DFT results

crystal; symmetry; case; method; remark; result; expt.
ordered In2.5Ga0.5S4; I-4; pressure: 2 GPa; PBEsol; -; density of states N(E) averaged over approximately E_F ± 0.4 eV 0.229 states/eV per atom; -
Ge2SSeTe2; Pm; -; r2SCAN+rVV10; -; volume per atom 28.5 Å3/atom; -
In2TeS4; C2/m; -0.75% equibiaxial strain in (001); HSE06+D3; -; calculated minimum direct band gap 2.029 eV; -
PdIn; Pm-3m; +1% equibiaxial strain in (111); PET-MAD-S 1.6 (machine-learned potential); -; frequency of the lowest Γ-point optical mode (negative values denote imaginary frequencies) 122.6 1/cm; -
Ta10NiPt; C2/m; -; MACE-MPA-0 (machine-learned potential); -; volume per atom 17.4 Å3/atom; -
Ba2InO3Br; P4/nmm; +2% biaxial strain in the (001) plane; r²SCAN; -; (001) out-of-plane strain -2.052 %; -
TaPdAl; I4mm; -; HSE06; -; "density of states N(E) averaged over approximately E_F ± 0.2 eV 0.295 states/eV per atom; avg. Fermi velocity v_F 5.333 10⁵ m/s; Hill-averaged shear modulus G_H 90.07 GPa; polycrystalline Young's modulus (Hill) 233.1 GPa; elastic modulus C11 318.6 GPa; elastic modulus C12 114.0 GPa"; -
SnSi2; I41/amd; +1.6% biaxial strain in the (110) plane; r²SCAN; -; volume per atom 25.1 Å3/atom; -
ScWN3; Pmc21; -; mTASK; -; calculated minimum direct band gap 2.451 eV; -
BaIrRhB2; F222; -; HSE06; -; calculated bandgap energy 0.00 eV; -
TiCo2In; Fm-3m; -; r2SCAN+rVV10; doubtful; E_form -0.27 eV atom⁻¹; -
A15 Ta3Au; Pm-3n; -1% biaxial strain in the (001) plane; HSE06; -; calculated bandgap energy 0.00 eV; unstrained Ta3Au (A15, Pm-3n): band gap 0 eV (a metal, no gap)
Mg3Nb2O8; C2/m; uniaxial strain ∥ [001]: -3%; HISS; -; "calculated minimum direct band gap 7.036 eV; E_strained − E_unstrained 5.212 meV atom⁻¹; axial stress under uniaxial loading (tensile positive) -4.724 GPa"; -
Cd2HgS2Te; Imm2; -; PBEsol; -; K_0 53 GPa; -
YSc2Ga3N6; P-3m1; -; rVV10; -; calculated bandgap energy 0.40 eV; -
HfPtSi; F-43m; -; MACE-MPA-0 (machine-learned potential); -; volume per atom 18.8 Å3/atom; HfPtSi (Pnma): volume 15.91 Å³/atom (diffraction)
Sc3S2; R-3m; [11-20]–[0001] shear strain: +4.5%; PET-OMat-S (machine-learned potential); -; "E_strained − E_unstrained 6.333 meV atom⁻¹; shear stress component 2.259 GPa"; -
chalcopyrite AgInSe2; -; +1.5% equibiaxial strain in (110); HSE06; without LO-TO splitting; highest optical phonon frequency at Γ 204 1/cm; unstrained AgInSe2 (I-42d): highest zone-centre phonon 219 cm⁻¹ (single crystal, polarised far-infrared reflectivity at room temperature)
BaMgZnGa2; I-4m2; +2% uniaxial strain along [110], other dimensions held; HSE06; without LO-TO splitting; highest optical phonon frequency at Γ 221 1/cm; -
ordered Ga1.5Al1.5NSb2; P3m1; -; PBEsol; without LO-TO splitting; highest optical phonon frequency at Γ 681 1/cm; -
Cs2AlF5; P4/mmm; -; PET-MAD-S 1.6 (machine-learned potential); without LO-TO splitting; highest optical phonon frequency at Γ 617 1/cm; -
beta-Si3N4; -; -; PET-MAD-S 1.6 (machine-learned potential); -; "average κ_L at 300 K 165.1 W/m-K; lattice thermal conductivity κ_⊥ (normal to c) at 300 K 109.4 W/m-K; phonon thermal conductivity along the c-axis at 300 K 276.3 W/m-K; isotopically pure lattice thermal conductivity κ_pure at 300 K, averaged over x, y and z 172.9 W/m-K"; thermal conductivity 20 W/(m K) (ceramic, 298 K, hot-pressed 1900 °C, 4 wt% Y2O3 additive), thermal conductivity 69 W/(m K) (in the basal plane, 300 K), thermal conductivity 180 W/(m K) (β, along c, from thermal diffusivity)
CuLi; Pm-3m; on the lattice of PdLi; r²SCAN; -; "density of states N(E) averaged over approximately E_F ± 0.2 eV 0.287 states/eV per atom; avg. Fermi velocity v_F 9.762 10⁵ m/s"; -
ordered ZnS0.25Se0.75; Pmmm; -; r²SCAN; without LO-TO splitting; highest optical phonon frequency at Γ 223 1/cm; -